Within PBEsol, SrHfO₃ (R3̄, No. 148) (+2% biaxial strain in the (0001) plane) is found to have an E_strain of 10.56 meV atom⁻¹ and a ⟨σ∥⟩ (tension positive) of 5.738 GPa.
SrSnO₃ (R3̄, No. 148) was studied in PBEsol, where its ΔEf equals -2.3 eV per atom.
Hg₂GePbBi₄ (I4̄, No. 82) was studied in PET-OMAD-S (machine-learned potential) (remark: without LO-TO splitting), where its highest Γ-point phonon frequency equals 171 cm-1.
PdAuIn₂ (P3̄m1, No. 164) (+3% biaxial strain in the (0001) plane) was studied in LDA, where its volume equals 21 Å3/atom.
Within rVV10, Co₂CrS₄ (P4̄2m, No. 111) is found to have a ΔEf of -0.6 eV per atom.
Within HSE06, MoSi2 (Cmcm) is found to have a volume of 13 Å3/atom. When MoSi2 (I4/mmm) is measured, the volume is 13.42 Å³/atom (diffraction).
YTlPbI₆ (P312, No. 149) was studied in PET-OMat-S (machine-learned potential), where its B0 equals 10 GPa.
LiBrF₄ (I4̄, No. 82) was studied in PBEsol, where its elastic tensor component C13 equals 6.60 GPa, its elastic tensor component C33 equals 7.97 GPa, its elastic tensor component C44 equals 3.11 GPa, its polycrystalline Poisson's ratio ν (Hill average) equals 0.280, its longitudinal acoustic velocity (polycrystalline average) equals 2.235 km/s and its vt (polycrystal) equals 1.235 km/s.
Within PET-MAD-S 1.6 (machine-learned potential), ordered Ta₀.₅Nb₁.₅Ni (Amm2, No. 38) (-0.8% biaxial strain in the (100) plane) is found to have a volume of 15 Å3/atom.
ordered Ga₀.₂₅Al₀.₇₅N (P4̄m2, No. 115) was studied in ωB97X, where its calculated energy band gap equals 9.6 eV. In experiments on Ga0.25Al0.75N (alloy, wurtzite, P63mc), the band gap is 5.25 eV (film, 300 K, deep-UV photoluminescence).
Within r2SCAN, PbSnSeTe (Pmm2, No. 25) is found to have a length of lattice vector a of 4.411 Å, a lattice parameter b of 6.322 Å, a c-axis length of 9.002 Å, a ρ of 7.044 g cm⁻³, an average distance from each atom to its closest neighbor of 3.015 Å and an average distance from Te to its 6 nearest neighbors of 3.213 Å.
Within HSE06, CaCdO₂ (Pnma, No. 62) is found to have a calculated minimum direct energy gap of 2.136 eV. Experiment gives Cd0.5Ca0.5O (alloy, Fm-3m) an optical gap of 2.83 eV.